First-principles data

In the lab, Si0.5Ge0.5 (diamond-type random alloy, Fd-3m) shows a highest zone-centre phonon of 490 cm⁻¹ (film, 300 K, Raman scattering).
Task: estimate the PET-MAD-S 1.6 (machine-learned potential) result for zinc-blende SiGe [F-43m] (+0.8% biaxial strain in the (110) plane) (remark: without LO-TO splitting).
Answer: highest zone-center phonon 408 cm-1

Q: What does WC give for YSc2Ga2N5 [R-3m]?
A: The calculated band gap is 0.90 eV.

In experiments on Si (Fd-3m), the band gap is 1.12 eV (cubic, 298 K).
Q: What does HSE06 give for Si-I?
A: The calculated band gap is 1.29 eV.

In experiments on unstrained PbFe0.5Nb0.5O3 (alloy, rhombohedral perovskite, R3), the ordered moment is 0.8 μB (polycrystal, for Fe, 77 K, neutron diffraction).
Q: What does PBEsol give for NbFePb₂O₆ [P4/mmm] ((001) in-plane biaxial strain of +1.6%)?
A: The density of states within about 0.2 eV of the Fermi level is 0.348 states/eV per atom, the spin polarisation near the Fermi level is -49.04 % and the largest spin moment on one atom is 2.997 μB.

Task: estimate the PBEsol result for FeZrF6 [Fm-3m].
Answer: volume 16.6 Å³/atom

Task: estimate the MS2 result for Zn₃STe₂ [I4/mmm].
Answer: density of states within about 0.2 eV of the Fermi level 0.224 states/eV per atom

Task: estimate the SevenNet-0 (machine-learned potential) result for ordered In₀.₅Ga₀.₅P₀.₅Sb₀.₅ [Pmm2] ((100) in-plane biaxial strain of -2.4%).
Answer: volume 27.5 Å³/atom

Q: What does PET-OMat-S (machine-learned potential) give for Al₂Ru₄NbTi [P4/mmm]?
A: The lowest optical phonon at the zone centre (negative if imaginary) is 143.7 cm⁻¹.

Q: What does PBE give for ordered Ga₀.₅Al₀.₅As₀.₅Sb₀.₅ [P3m1]?
A: The lowest optical phonon at the zone centre (negative if imaginary) is 49.40 cm⁻¹.

Task: estimate the PET-OMAD-S (machine-learned potential) result for a freestanding sheet of TiMgO₃.
Answer: mean in-plane Young's modulus of the sheet 101.3 N/m

Q: What does LDA give for NbTaCrC₃ [P3m1]?
A: The density is 10.05 g/cm³, the mean distance to the nearest neighbour is 2.127 Å, the lattice constant a is 3.090 Å, the lattice constant c is 7.233 Å and the mean distance from the Cr site to its 6 nearest neighbours is 2.073 Å.

Task: estimate the LDA result for ordered NiGe₀.₅Si₀.₅ [Pmc2₁] ((001) in-plane biaxial strain of +1.2%).
Answer: density of states within about 0.2 eV of the Fermi level 0.295 states/eV per atom

Task: estimate the rVV10 result for PbTaCSn [R3m].
Answer: volume 23.5 Å³/atom

Q: What does PBE give for Sr₂CP₂Cl₂ [C2/m] ((001)-plane biaxial strain: -3%, cell clamped out of plane)?
A: The electron effective mass is 2.45 m_e.

Task: estimate the MACE-MPA-0 (machine-learned potential) result for Ti₂SnSrO₆ [Amm2].
Answer: formation energy -2.86 eV/atom

Task: estimate the SCAN result for Lu2Pt8GaSb [R3m] (at 20 GPa) (remark: doubtful: the average over energy may be far from the value at the Fermi level itself, and can even change the other way).
Answer: density of states within about 0.4 eV of the Fermi level 0.397 states/eV per atom